{"compound": "orthorhombic intermetallic Fe4Co", "space_group": "Fmmm", "method": "DFT-PBE", "volume [A^3/atom]": 11}
{"compound": "orthorhombic ordered In0.5Al0.5N", "space_group": "Pna21", "method": "DFT-r2SCAN", "volume [A^3/atom]": 13}
{"compound": "tetragonal Al6P5As", "space_group": "P-4m2", "method": "PBE+D3(BJ)", "volume [A^3/atom]": 21}
{"compound": "orthorhombic cobalt platinum silicide (Co2PtSi6)", "space_group": "Immm", "method": "DFT (LDA)", "volume [A^3/atom]": 13}
{"compound": "rhombohedral ordered Al0.8In0.2N", "space_group": "R-3m", "method": "DFT-PBEsol", "volume [A^3/atom]": 9}
{"compound": "orthorhombic TlAlPAs", "space_group": "Pmn21", "method": "DFT-PBEsol", "volume [A^3/atom]": 25}
{"compound": "GeTa2C2Sn", "space_group": "P3m1", "system": "-0.5% biaxial strain in the (0001) plane", "method": "DFT (LDA)", "volume [A^3/atom]": 16}
{"compound": "AuAgSn3", "space_group": "C2", "method": "DFT-PBE", "volume [A^3/atom]": 25}
{"compound": "fcc cobalt", "method": "DFT (LDA)", "volume [A^3/atom]": 10, "experiment": "volume 11.13 Å³/atom (diffraction)"}
{"compound": "NbSeS", "space_group": "P-3m1", "method": "rev-vdW-DF2", "volume [A^3/atom]": 21}
{"compound": "tetragonal intermetallic MoCo", "space_group": "P4/mmm", "method": "DFT-r2SCAN", "volume [A^3/atom]": 13}
{"compound": "zinc-blende ZnO", "method": "revPBE", "volume [A^3/atom]": 13, "experiment": "ZnO (P63mc): volume 11.90 Å³/atom (293 K, diffraction)"}
{"compound": "In2Ga3AuBi6", "space_group": "P3m1", "method": "DFT (LDA)", "volume [A^3/atom]": 32}
{"compound": "monoclinic ordered Ge1.5Si1.5N4", "space_group": "Pm", "system": "(001)-plane biaxial strain: -3%", "method": "PET-MAD-S 1.6+D3(BJ) (machine-learned potential)", "volume [A^3/atom]": 11}
{"compound": "cubic tin bismuth tantalum oxide (Sn2BiTaO6)", "space_group": "Fm-3m", "method": "MACE-MPA-0 (machine-learned potential)", "volume [A^3/atom]": 16}
{"compound": "L12 FePd3", "method": "revPBE", "volume [A^3/atom]": 15}